First-principles data

## KNaIn2Te4 [I-4]
hybrid DFT (HSE06) results
calculated band gap: 1.74 eV

## (C₂H₈N)₂(Br₂)Br₂ [C2/m]
HSE06+D3 results
calculated band gap: 3.35 eV

## YIrGa₂ [Cmcm]
DFT (PBE) results
calculated band gap: 0.00 eV

## LaMoN₃ [Pbcm]
hybrid DFT (HSE06) results
calculated band gap: 2.04 eV

## Pb₃Zn₃WO₆(PO₄)₂ [P321]
DD-r²SCANH with spin-orbit coupling results
calculated band gap: 5.28 eV

## Th2HfTe6 [P-31m]
hybrid DFT (HSE06) results
calculated band gap: 1.24 eV

## YPO₄·H₂O [P3₂]
DD-r²SCANH with spin-orbit coupling results
calculated band gap: 9.52 eV

## K₅NaP₂ [P3m1]
GW (G0W0@r²SCAN) results
calculated band gap: 1.11 eV

## Li2PdO3 [C2/m]
G0W0 with spin-orbit coupling results
calculated band gap: 3.14 eV
experimental value: band gap 2.29 eV (UV-vis diffuse reflectance)

## TlAgHgO2 [C2/c]
hybrid DFT (HSE06) results
calculated band gap: 2.49 eV

## Tl₂AgAuCl₄ [Fmmm]
DFT (r2SCAN) results
calculated band gap: 1.93 eV

## BaTiS₃ [P6₃mc]
hybrid DFT (HSE06) results
calculated band gap: 0.74 eV
experimental value: BaTiS3 (quasi-1D hexagonal, P63cm): band gap 0.35 eV (polarised infrared transmission)

## Nd3Cu3Bi4 [I-43d]
DFT (PBE) results
remark: 4f levels left out
calculated band gap: 0.25 eV

## Mg₃O(CN₂)₂ [R3m]
hybrid DFT (HSE06) results
calculated band gap: 4.00 eV

## NaFe4S4 [P2/m]
hybrid DFT (HSE06) results
calculated band gap: 0.80 eV

## LiSiAsTe [Pca2₁]
hybrid DFT (HSE06) results
calculated band gap: 1.99 eV

## YCoGa₂ [Cmcm]
DFT (PBE) results
calculated band gap: 0.00 eV

## Cs2BiSbSe4 [P21]
hybrid DFT (HSE06) results
calculated band gap: 1.77 eV

## InAlTe₃ [Cc]
HSEsol results
calculated band gap: 1.75 eV

## PbPtS₃ [Pnma]
hybrid DFT (HSE06) results
calculated band gap: 0.84 eV

## orthorhombic GeS [Pnma]
rev-vdW-DF2 results
calculated band gap: 0.47 eV
experimental value: band gap 1.77 eV (298 K)

## KTl₂BiF₆ [Fm3̄m]
hybrid DFT (HSE06) results
calculated band gap: 4.44 eV

## beta-HfNBr [R-3m]
hybrid DFT (HSE06) results
calculated band gap: 2.79 eV

## Li₂CO₃ [P4₂mc]
hybrid DFT (HSE06) results
calculated band gap: 6.89 eV
experimental value: Li2CO3 (C2/c): optical gap 7.5 eV (roughly, between 7.1 and 7.6 eV by the onset's assumed shape, at 295 K, by reflection electron energy loss spectroscopy)